Within WC, Al3Ga2InAs4Sb2 (space group Cm) (remark: doubtful: it includes the strain energy of another functional's geometry) is found to have a ΔEf of -0.24 eV atom⁻¹.

Within PET-OMAD-S (machine-learned potential), Cs2NaIrCl6 (space group P-3m1) is found to have a GH of 4.56 GPa, a VRH Young's modulus of 11.59 GPa, an elastic stiffness c11 of 22.69 GPa, an elastic stiffness c12 of 6.76 GPa, an elastic stiffness c13 of 0.94 GPa and an elastic stiffness c33 of 16.24 GPa.

Within HSE06 hybrid DFT, MgLi2Br4 (space group Cmmm) (shear strain of +2.25% between the [100] and [001] directions) is found to have a min. optical phonon freq. at Γ (imag. as negative) of 60.14 cm^-1.

Li6SbO5I (space group F-43m) was studied in DFT (PBEsol), where its Poisson's ratio (Hill) equals 0.262, its polycrystalline longitudinal elastic wave velocity vl equals 5.044 km s⁻¹, its vt (polycrystal) equals 2.863 km s⁻¹ and its elastic Debye temperature θD equals 404.8 K.

GaAl3BP5 (space group R3m) (+1% biaxial strain in the (0001) plane) was studied in r²SCAN+rVV10, where its mean atomic volume equals 18.9 A^3/atom.

Cs3TlIn2O6 (space group C2/m) was studied in HSEsol (remark: doubtful: it includes the strain energy of another functional's geometry), where its E_mix (ref. CsTlO2 and CsInO2, both R-3m) equals 0.902 meV/atom.

Within r2SCAN meta-GGA, SnZrHf (space group I4mm) (at the lattice parameters of HfNbSn) is found to have an intrinsic resistivity at 300 K of 34.3 μΩ cm.

Al5P2As3 (space group Cm) (at 6 GPa) was studied in HSE06 hybrid DFT, where its min. optical phonon freq. at Γ (imag. as negative) equals 85.77 cm^-1.

TiAgAl (space group P63/mmc) (on the lattice of TiPdAl) was studied in HSE06 hybrid DFT, where its near-Fermi-level density of states (DOS, window half-width ≈ 0.2 eV) equals 0.662 states/eV per atom.

Within OFR2, antiperovskite AlLa3C is found to have a near-Fermi-level density of states (DOS, window half-width ≈ 0.4 eV) of 0.775 states/eV per atom.

SiP (space group Cm) was studied in HISS, where its computed Eg equals 1.15 eV. Experimentally, SiP (Cmc21) has a band gap of 1.71 eV.

Within PET-OMat-S+D3(BJ) (machine-learned potential), Bi4S4I3Cl (space group Cm) (at the lattice parameters of Bi4Se4I3Cl) (remark: without LO-TO splitting) is found to have an ω_max(Γ) of 237 cm^-1.

Zn4SSe2Te (space group I-42m) (-3% uniaxial strain along [001]) was studied in DFT (PBEsol) (remark: doubtful), where its static dielectric constant equals 10.5.

Zn2MgO3 (space group I4/mmm) was studied in DFT-LDA, where its computed minimum direct energy gap equals 2.706 eV. Experimentally, Zn2MgO3 (alloy, P63mc) has a band gap of 3.99 eV (film, optical transmission).

Within r2SCAN meta-GGA, AuTa (space group P4/mmm) (m/n superlattice, m = 3, n = 3) is found to have a phonon resistivity ρph perpendicular to c at T = 300 K of 23.46 μΩ cm, a phonon contribution to the c-axis resistivity at 300 K of 35.81 μΩ cm, a λe-ph of 0.367 and an electron MFP at 300 K of 6.399 nm.

SrHfO3 (space group Cmcm) (+3% biaxial strain in the (010) plane, other dimensions held) was studied in optPBE-vdW, where its computed Eg equals 3.79 eV. In experiments on unstrained SrHfO3 (cubic perovskite, Pm-3m), the band gap is 6.1 eV.

AlTaSi (space group Fdd2) was studied in HSE12s+SOC, where its mean atomic volume equals 15.3 A^3/atom.

Ga6NiCa (space group P4/mmm) was studied in MACE-MPA-0 (machine-learned potential), where its GH equals 30.23 GPa, its VRH Young's modulus equals 77.54 GPa, its elastic stiffness c11 equals 100.8 GPa, its elastic stiffness c12 equals 28.99 GPa, its elastic stiffness c13 equals 42.66 GPa and its elastic stiffness c33 equals 107.2 GPa.

GaAgTe2 (space group I-42d) (ε_[110] = -0.75%, uniaxial) was studied in evGW@r²SCAN, where its computed Eg equals 1.32 eV. As measured, unstrained GaAgTe2 (I-42d) has a band gap of 1.32 eV.

Within optB88-vdW, β-cristobalite SiO2 (space group I-42d) (ε_[110] = -2%, uniaxial) is found to have an E_strained − E_unstrained of 0.687 meV/atom and a uniaxial stress σ (positive in tension) of -0.814 GPa.

Fe3Co4Ge (space group P4/mmm) (at 8 GPa) was studied in rev-vdW-DF2, where its near-Fermi-level density of states (DOS, window half-width ≈ 0.2 eV) equals 0.863 states/eV per atom, its spin polarisation of the electronic states near the Fermi level equals -57.10 % and its highest spin magnetic moment among all atomic sites equals 2.732 μ_B.

Within SevenNet-0 (machine-learned potential), Al5As3O3 (space group Pmm2) is found to have a GH of 20.36 GPa, a VRH Young's modulus of 53.89 GPa, a Poisson's ratio (Hill) of 0.324, a polycrystalline longitudinal elastic wave velocity vl of 5.035 km s⁻¹, a vt (polycrystal) of 2.571 km s⁻¹ and an elastic Debye temperature θD of 316.1 K.

Au2CrO2 (space group P-3m1) (-0.5% biaxial strain in the (0001) plane) was studied in DFT (PBEsol), where its mean atomic volume equals 12.7 A^3/atom.

Within GW (G₀W₀@r²SCAN), AlInB2N4 (space group Pmm2) is found to have a computed minimum direct energy gap of 3.719 eV.